First-principles data

Within PET-OMAD-S (machine-learned potential), Li2S4ScTa (space group #10) is found to have a V/N of 16.3 A^3/atom.

Within r2SCAN meta-GGA, Al4Ni3Pt (space group #146) is found to have a D(E) averaged from about 0.4 eV below to about 0.4 eV above EF of 0.246 states/eV per atom.

Within PET-OMAD-S (machine-learned potential), Be4Mg2N3P (space group #8) is found to have a formation energy per atom of -0.81 eV per atom.

Within DFT (PBEsol), the (100) surface of ZrTiO4 (space group C2/m) (5.1 Å film) (remark: doubtful: it includes the strain energy of another functional's geometry) is found to have a surface energy per unit area of 1.22 J m-2.

AsB4N2P (space group #156) was studied in DFT-LDA (remark: doubtful: it includes the strain energy of another functional's geometry), where its formation energy per atom equals -0.25 eV per atom.

O substituting for P in B3P2N (space group Cmc21) (1 in 16) was studied in DFT (PBE), where its cell spin magnetic moment equals 0.999 μB and its largest local magnetic moment (spin contribution) equals 0.263 μB.

HInO2(100) (space group #31) (9.8 Å film) was studied in DFT-LDA, where its surface energy per unit area equals 1.43 J m-2.

Within PBE+D3(BJ), a nanosheet of GeS4Sn (space group #10) (2 layers) is found to have a valence band maximum below the vacuum level of 6.44 eV.

A P atom occupying a Te lattice site (site 4 of 5) in Pb4SeTe5Zn2 (space group #6) (20% P) was studied in DFT (PBE), where its a equals 7.565 angstrom, its lattice parameter b equals 4.399 angstrom, its unit-cell edge length c equals 11.93 angstrom, its average distance from the dopant site to its 4 nearest neighbors equals 2.868 angstrom and its relative change in volume per atom equals -6.345 %.

Sn2CGe (space group R3m) was studied in DFT (PBEsol), where its D(E) averaged from about 0.2 eV below to about 0.2 eV above EF equals 0.193 states/eV per atom and its Fermi velocity averaged over the Fermi surface equals 4.476 10⁵ m/s.

A neutral Na monovacancy in F2HNa (space group #140) (32-atom cell, from the pure elements) was studied in DFT (PBE), where its formation energy E_f equals 6.26 eV.

Experiment gives GeSe (Pnma) a smallest direct gap of 1.52 eV (nanostructure, 4 layers, diffuse reflectance). A sheet of α-GeSe (space group Pnma) (4 layers) was studied in LDA (VWN), where its calculated minimum direct band gap equals 0.803 eV.

Within PET-OMat-S (machine-learned potential), Al6Ga3In2P12Sc (space group #1) is found to have a bulk elastic modulus of 73 GPa.

In the lab, MoS2 (2H monolayer, P63/mmc) shows an ionisation energy of 6.02 eV (monolayer, UPS). Within DFT-LDA, a sheet of 3R-MoS2 (space group R3m) (1 layer) is found to have a valence band maximum below the vacuum level of 6.19 eV.

Within HSEsol, As3Ga2In(100) (space group #44) (4.1 Å film) is found to have a calculated minimum direct band gap of 2.298 eV.

Experimentally, bulk InS (orthorhombic, Pnnm) has a band gap of 1.9 eV. Within PBE+D3(BJ), a nanosheet of InS (space group #187) (2 layers) is found to have a calculated bandgap energy of 1.42 eV.

A nanosheet of BiCaFS2 (space group #129) (2 layers) was studied in HSE06@PBE, where its valence band maximum below the vacuum level equals 5.15 eV.

orthorhombic NiSiTi(001) (space group #62) (13.9 Å film) was studied in DFT-LDA (remark: doubtful: it includes the strain energy of another functional's geometry), where its surface energy per unit area equals 3.14 J m-2.

Within HSE06 hybrid DFT, zinc-blende CdO(110) (5.4 Å film) is found to have a CBM depth below vacuum of 4.43 eV.

Within HSE06@PBE, the (100) surface of CdZn2S3 (space group I-4m2) (7.9 Å film) is found to have a CBM depth below vacuum of 3.74 eV.

Within AM05, AgMg2Sr (space group #123) is found to have a D(E) averaged from about 0.4 eV below to about 0.4 eV above EF of 0.577 states/eV per atom.

In the lab, MgO3Si (Pbca) shows an electronic permittivity of 2.76 (along a, 60 K, polarised infrared reflectance). In the lab, MgO3Si (enstatite) shows a refractive index of 1.65 (approximate average index). Within DFT (PBEsol), MgO3Si (space group #12) is found to have a direction-averaged optical dielectric constant of 2.972 and a long-wavelength refractive index n∞ averaged over polarisation directions of 1.724.

MgPb4S6Sn(110) (space group #10) (10.8 Å film) was studied in DFT (PBE), where its CBM depth below vacuum equals 3.97 eV.

Within r2SCAN meta-GGA, As2In3Sb (space group #119) is found to have an a of 4.423 angstrom and a unit-cell edge length c of 18.86 angstrom.

Within PBE0@PBE, MgZnSe2 (space group P3m1) is found to have a calculated minimum direct band gap of 3.366 eV.

Within PBE+D3(BJ), In5P4As (space group Imm2) (remark: doubtful: it includes the strain energy of another functional's geometry) is found to have a formation energy per atom of -0.18 eV per atom.

In experiments on SrTiO3 (I4/mcm), the band gap is 3.26 eV (perovskite, single crystal, 3 K, optical absorption). tetragonal SrTiO3 (space group I4/mcm) was studied in PBE0, where its calculated bandgap energy equals 4.22 eV.

A (110) slab of ClCu (about 9 Å thick, with F for the outermost Cl) was studied in DFT (PBEsol), where its valence band maximum below the vacuum level equals 4.83 eV.

Within DFT-LDA, a sheet of ZrSnS4 (space group P2/m) (2 layers) is found to have a valence band maximum below the vacuum level of 6.73 eV.

GaSn(100) (space group #119) (13.9 Å film) was studied in DFT-LDA, where its WF equals 4.23 eV.

A Ti atom occupying a Sc lattice site (site 1 of 2) in In2N5Sc3 (space group #12) (1 in 9) was studied in revTPSS (remark: doubtful), where its cell spin magnetic moment equals 0.408 μB and its largest local magnetic moment (spin contribution) equals 0.221 μB.

Within DFT (PBE), a N atom occupying an O lattice site (next to 2 Hf) in GeHf2O6 (space group #21) (4.17% N) (remark: doubtful) is found to have a largest local magnetic moment (spin contribution) of 0.526 μB.